{"compound": "Y2TeS2", "space_group": "C2/c", "method": "r²SCAN+rVV10", "mean atomic volume [Å³ per atom]": 28.1}
{"compound": "CsCl-type YRh", "method": "r²SCAN+rVV10", "mean atomic volume [Å³ per atom]": 19.7, "measured": "volume = 19.77 Å³/atom (diffraction)"}
{"compound": "Cu₂ZnGa", "space_group": "No. 129", "method": "r2SCAN meta-GGA", "mean atomic volume [Å³ per atom]": 12.8}
{"compound": "CdTaF₇", "space_group": "No. 63", "method": "r2SCAN meta-GGA", "mean atomic volume [Å³ per atom]": 16.9}